Simulation summary

MS2 run on C6H11NO5 (space group P1) finished: calculated band gap = 5.33 eV
PET-MAD-S 1.6 (machine-learned potential) run on MoSe6Sr3 (space group C2/m) finished: V/N = 29.8 A^3/atom
GFN1-xTB (tight binding) run on ordered GaP0.5As0.5 (space group P3m1) finished: lowest zone-center optical phonon frequency (negative if imaginary) = 45.34 cm⁻¹
LDA run on PdSn4 (space group Ccce), +3% biaxial strain in the (001) plane (remark: doubtful) finished: density of electronic states g(E) within roughly 0.2 eV on either side of the Fermi level = 0.384 states/eV per atom
r2SCAN+D3(BJ) run on C16H4F6P2Se2 (space group P-1), at 1.5 GPa finished: me* = 2.99 m_0
r2SCAN run on AsCu3S3Se (space group Cm) finished: shortest bond length from S to its first coordination sphere = 2.264 Å, d_max from S to its first coordination shell = 2.298 Å
TPSS run on trirutile-type MgO6Ta2 finished: directionally averaged hole effective mass (harmonic mean) = 1.982 m_0
r2SCAN+D3(BJ) run on LaMgGa (space group P63/mmc) finished: V/N = 25.5 A^3/atom; vs measured: LaMgGa (P-62m): volume 25.56 Å³/atom (diffraction)
OFR2 run on NbMoAl6 (space group Cmmm) (remark: doubtful: it includes the strain energy of another functional's geometry) finished: enthalpy of formation = -0.37 eV per atom
r2SCAN run on MgCdAgInS4 (space group Cm) finished: absorption edge at α = 10 μm⁻¹ = 3.264 eV, power reflection coefficient at 589 nm = 18.13 %, RI at 589 nm = 2.470, imaginary refractive index (589 nm) = 0.168, RI at 193 nm = 2.263, imaginary refractive index (193 nm) = 1.345
PET-OMat-S (machine-learned potential) run on W5Mn3 (space group P4/mmm) (remark: without LO-TO splitting) finished: ω_max(Γ) = 241 cm⁻¹
PBEsol+D3(BJ) run on SbSe2 (space group C2/m) finished: calculated minimum direct band gap = 0.456 eV